DFT results

According to DFT-PBEsol, a nanosheet of ordered HfSe0.75S1.25 (remark: doubtful: the cell and its end members may not have kept one structure) has an E_mix (reference: HfSe2 and HfS2 sheets of the same type) of 0.673 meV/atom.
According to DFT-PBEsol, monoclinic ordered Mg0.25Zn0.75O (Pm) has a volume per atom of 11.9 Å³ per atom.
According to rev-vdW-DF2, hexagonal MoTaSe2Te2 (P-6m2) (remark: doubtful) has a D(E) averaged from about 0.4 eV below to about 0.4 eV above E_F of 0.523 states/eV per atom.
At the PW91 level, the orthorhombic HInO2 (100) surface (Pmn21) (film thickness 5.0 Å) (remark: doubtful: it includes the strain energy of another functional's geometry) shows a surface formation energy of 1.33 J/m^2.
At the DFT-PBEsol level, RhCo (P63/mmc) shows a volume per atom of 12.3 Å³ per atom.
According to DFT (r2SCAN), the point defect Li_Mg (site 4 of 4) in hexagonal MgS (P63mc) (1 in every 24 substituted) has a calculated largest eigenvalue gap in the neighborhood of the Fermi level of 3.913 eV and a calculated energy gap between occupied and unoccupied states of 0.000 eV.
At the DFT-PBEsol level, the trigonal ordered Mg0.5Zn0.5Se (11-20) surface (P3m1) (film thickness 4.1 Å) shows an electron affinity (EA) of 3.34 eV.
At the hybrid DFT (HSE06) level, α-V2O5 (Pmmn) shows a calculated bandgap energy of 3.23 eV. Experimentally, it has a band gap of 2.34 eV.
At the DFT (r2SCAN) level, the (11-20) surface of BaAu2 (P6/mmm) (7.2 Å film) (remark: doubtful: it includes the strain energy of another functional's geometry) shows a surface formation energy of 0.72 J/m^2.
At the DFT-PBE level, trigonal Sn3Rb2CsI9 (P-3m1) (remark: doubtful: the cell and its end members may not have kept one structure) shows an energy of mixing ΔE_mix (reference states: CsSnI3 and RbSnI3, both in space group Pm-3m) of -0.029 meV/atom.
At the PET-OMat-S (machine-learned potential) level, the neutral point defect V_Ge in beta-Ge3N4 (P63/m) (germanium-rich, 28 atoms/cell) shows a defect formation enthalpy ΔH_f of 8.87 eV.
At the DFT (LDA) level, a nanosheet of trigonal HfSTe (P3m1) (4 monolayers) (remark: doubtful) shows a workfunction of 5.08 eV.
According to DFT (LDA), the hexagonal Ag3Zn (0001) surface (P63/mmc) (film thickness 11.6 Å) (remark: doubtful: it includes the strain energy of another functional's geometry) has a surface formation energy of 1.18 J/m^2.
At the WC level, Zn4CdS5 (I-4m2) shows a calculated largest eigenvalue gap in the neighborhood of the Fermi level of 1.946 eV and a calculated energy gap between occupied and unoccupied states of 1.946 eV. When Zn4CdS5 (alloy, F-43m) is measured, the band gap is 3.25 eV (film, 190 nm, optical absorption).
According to DFT (LDA), the (10-10) surface of Nb2GaC (P63/mmc) (10.7 Å film) has an average nearest-neighbor distance ⟨d_NN⟩ of 2.269 Å, a vertical distance between the film's topmost and bottommost nuclei of 9.412 Å and a closest atom–atom distance of 2.087 Å.
According to HSE03, the γ-AlH3 (010) surface (film thickness 7.3 Å) (remark: doubtful: the cells may differ in a second way, such as a distortion that only some of them made, so their differences needn't come from the stated change) has an ionization potential (IP) of 7.71 eV.
At the HSE03 level, the trigonal Cd2PCl (11-20) surface (P3m1) (film thickness 6.4 Å) shows a calculated direct band gap of 1.720 eV.
At the DFT-PBEsol level, a neutral Sn-on-Si antisite (site 1 of 7) in SnGe4Si7 (P1) (24-atom cell, from the pure elements) (remark: doubtful: it includes the strain energy of another functional's geometry) shows a defect formation enthalpy ΔH_f of 0.45 eV.
According to PBE+D3(BJ), a sheet of Ga2TeSe (P3m1) (2 layers) has an average nearest-neighbor distance ⟨d_NN⟩ of 2.518 Å, a geometric thickness (center to center of the outermost atoms) of 13.02 Å and an average layer spacing d_avg of 8.101 Å.
At the hybrid DFT (HSE06) level, a nanosheet of orthorhombic ordered W0.5Mo0.5Se2 (Pmmn) (2 monolayers) shows an electron affinity (EA) of 3.72 eV.
At the r²SCAN+D3(BJ)-ATM level, F substituting for O (4-fold site) in Na4SeSO8 (F222) (1 in 16) shows a total spin magnetic moment of the cell of 1 Bohr magnetons and a largest on-site spin moment of 0.217 Bohr magnetons.
According to rVV10, a nanosheet of rhombohedral CdSnSSe (R3m) (1-layer slab) (remark: doubtful) has an ionization potential (IP) of 5.65 eV.
At the DFT-PBEsol level, the (010) surface of WMo (Cmmm) (4.5 Å film) shows a D(E) averaged from about 0.2 eV below to about 0.2 eV above E_F of 1.007 states/eV per atom.
According to DFT-PBE, a neutral Zn vacancy (site 1 of 2) in BeZn3O4 (I-42m) (32-atom cell) has a total spin magnetic moment of the cell of 2 Bohr magnetons and a largest on-site spin moment of 0.449 Bohr magnetons.
At the WC level, the orthorhombic Ta2S5 (010) surface (Pmmn) (film thickness 7.5 Å) shows a workfunction of 5.20 eV.
According to DFT-PBEsol, the (001) surface of B19 MoIr (Pmma) (9.7 Å film) has a D(E) averaged from about 0.2 eV below to about 0.2 eV above E_F of 0.923 states/eV per atom.
According to EAM (force field), the hexagonal CuAl (11-20) surface (P-6m2) (film thickness 8.4 Å) has a surface formation energy of 1.45 J/m^2.
According to SevenNet-l3i5 (machine-learned potential), monoclinic Ga2Al10C3 (C2) has a bulk elastic modulus of 53 GPa.
At the RPBE level, the neutral point defect Ga_As (site 1 of 2) in tetragonal ordered GaP0.25As0.75 (I-42m) (32-atom supercell, referenced to the pure elements) (remark: doubtful: it includes the strain energy of another functional's geometry) shows a defect formation enthalpy ΔH_f of 1.94 eV.
At the hybrid DFT (HSE06) level, a (001) film of CsCl (about 11 Å thick) shows a calculated direct band gap of 5.748 eV.
At the DFT-PBEsol level, the point defect F_C in trigonal Zr3HfCN3 (P3m1) (1 in every 4 substituted) shows a substitution energy of -2.70 eV.
At the DFT-PBEsol level, the CuPt-ordered Ga0.5Al0.5As (11-20) surface (film thickness 10.1 Å) shows an ionization potential (IP) of 5.16 eV.